| crystal | symmetry | case | theory | remark | result | observed |
|---|---|---|---|---|---|---|
| Li2MgO2 | P-3m1 | - | r²SCAN | - | V/N 8.4 Å³ per atom | - |
| Ti2CN | R-3m | - | r²SCAN | - | formation energy per atom -1.47 eV per atom | - |
| SrCdBiH | P3m1 | - | HSE | - | calculated band gap Eg 1.01 eV | - |
| RbBa2LuSi2O8 | C2/c | - | r²SCAN | - | net spin moment 0.00 μB/atom | - |
| Bi3O2S2Cl | I4mm | - | r²SCAN+D4 | - | net spin moment 0.00 μB/atom | - |
| TiCuIn2 | P4/mmm | - | GGA-PBE | - | V/N 18.3 Å³ per atom | - |
| Nb9Pd | R-3m | - | r²SCAN+rVV10 | - | mean absorption cross section per unit volume of a small sphere in water at wavelengths from 700 to 1350 nm 2.6 μm² per μm³; mean absorption cross section per unit volume of a small sphere in water at wavelengths from 400 to 700 nm 12.6 μm² per μm³ | - |
| Pd2Hg | Pnma | - | GGA-PBEsol | - | electron-phonon resistivity at 300 K 4.7 micro-ohm cm | - |
| HfZnAs2 | P3m1 | - | r²SCAN+rVV10 | - | formation energy per atom -0.62 eV per atom | - |
| InTa2S4 | R-3m | - | r²SCAN+rVV10 | - | charge-current spin polarization Pj (majority spin positive) 0.0 %; √⟨v_F²⟩ 4.29 10⁵ m/s; lowest Drude plasma frequency in any crystal direction 0.85 eV; resistivity–MFP product 19.7 10⁻¹⁶ Ω m²; best-axis ρλ product 13.5 10⁻¹⁶ Ω m²; product of bulk resistivity and mean free path along the least favourable axis 238.1 10⁻¹⁶ Ω m² | - |
| CuGe2O3(PO4) | R3 | - | r²SCAN+rVV10 | - | density 4.18 g/cm3; formation energy with respect to competing phases 163 meV atom⁻¹; atomisation energy per atom 4.96 eV per atom | - |
| KCd2 | Fd-3m | wavelength: 800, thickness: 10 | PBEsol, from the optical spectrum | - | plasma frequency of the Drude term 4.55 eV | - |
| PbTa2Te4 | R-3m | - | r²SCAN+rVV10 | - | width of the spectral range with hyperbolic behavior 0.20 eV; CIELAB chroma 5; L* colour parameter 68; a* (CIE 1976 L*a*b*) -5; color coordinate b* -1; lowest of the three principal plasma energies 1.96 eV | - |
| Rb2Cd2Si2O7 | P-31m | - | r²SCAN | - | calculated lowest direct bandgap 3.61 eV | - |
| La4RuPb12 | Im-3m | no spin | r²SCAN | - | V/N 29.4 Å³ per atom | - |
| LiSc(CN2)2 | P2/m | - | mBJ | - | calculated TB-mBJ direct–fundamental bandgap difference ΔEg 0.05 eV | - |
| SrAl6Si4 | R-3c | - | r²SCAN, from the optical spectrum | - | plasma frequency of the Drude term 4.31 eV | - |
| BaSi | Cmcm | - | r²SCAN | - | V/N 31.6 Å³ per atom | volume = 30.97 Å³/atom (diffraction) |
| TlCuTe | Pnma | - | r²SCAN | - | density 7.93 g/cm3; formation energy with respect to competing phases 24 meV atom⁻¹; atomisation energy per atom 2.95 eV per atom | - |
| CeTi2O6 | P-31m | - | r²SCAN | without LO-TO splitting | highest phonon wavenumber at q = 0 (without LO–TO splitting) 709 cm-1 | - |
| Re2AlB | Cmcm | - | r²SCAN | - | TD-DFT reflectivity R at λ = 58.4 nm 36.1 %; TD-DFT reflectivity R at λ = 30.4 nm 0.54 %; attenuation length at a wavelength of 58.4 nm from time-dependent DFT 6.4 nm; attenuation length at a wavelength of 30.4 nm from time-dependent DFT 41.8 nm | - |
| Na3NbSeS3 | R3m | - | r²SCAN+D3 | - | calculated Kane energy EP of the lowest direct interband transition 0.90 eV | - |
| YScS2 | P63/mmc | - | r²SCAN | - | V/N 19.5 Å³ per atom | - |
| Zr3NiN | Cmcm | - | r²SCAN+rVV10 | - | plasma frequency along the direction where it is highest 3.70 eV; plasma frequency anisotropy ωp,max/ωp,mid 1.1 | - |